orthorhombic zinc nickel oxide (ZnNiO$_{2}$) [Pmmm, No. 47] by CAM-B3LYP => calculated band gap 6.4 eV
rhombohedral molybdenum telluride (Mo$_{3}$Te$_{4}$) [R$\bar{3}$, No. 148], uniaxially strained by +1% along [0001] by TM => calculated band gap 0.0 eV [observed: unstrained Mo3Te4 (hR15, R-3): band gap = 0 eV (a metal, no gap)]
monoclinic TaPt$_{2}$S$_{4}$Te$_{2}$ [C2/m, No. 12] by vdW-DF-cx => calculated band gap 0.0 eV
hexagonal Ba-Pt-Cu compound BaPt$_{3}$Cu$_{2}$ [P6/mmm, No. 191] by mBEEF => calculated band gap 0.0 eV
orthorhombic Zr-Fe-Au compound Zr$_{2}$FeAu [Pmc2$_{1}$, No. 26] by PBEsol => calculated band gap 0.0 eV
orthorhombic chlorogermane (GeH$_{3}$Cl) [Cmc2$_{1}$, No. 36], (001)-plane biaxial strain: -1% by r2SCAN+D3(BJ) => calculated band gap 5.2 eV
tetragonal Rh-Pt-Al compound RhPt$_{5}$Al$_{4}$ [P4/mmm, No. 123] by HISS => calculated band gap 0.0 eV
tetragonal cesium uranate (Cs$_{2}$UO$_{4}$) [I4/mmm, No. 139] by r2SCAN => calculated band gap 2.1 eV
Ba2Hf2ZrO8 [C2/m] by PBEsol => calculated band gap 4.0 eV
Hg2Cd3S3Te2 [R3m] by PBEsol => calculated band gap 0.0 eV
tetragonal rubidium magnesium arsenide (RbMgAs) [P4/nmm, No. 129] by PBEsol => calculated band gap 1.1 eV
tetragonal lead mercury zinc telluride (PbHg$_{2}$ZnTe$_{4}$) [I$\bar{4}$, No. 82] by HSE06 => calculated band gap 1.0 eV
CrPt2Zn [P4/mmm] by HSE06 => calculated band gap 0.0 eV
monoclinic titanium niobium silicide (TiNbSi$_{4}$) [C2/m, No. 12] by r2SCAN => calculated band gap 0.0 eV
LaNiSn [P-62m] by vdW-DF2 => calculated band gap 0.0 eV [observed: LaNiSn (Pnma): band gap = 0 eV (a metal, no gap)]
Pb3SeOI2 [Cm] by HSE06 => calculated band gap 2.1 eV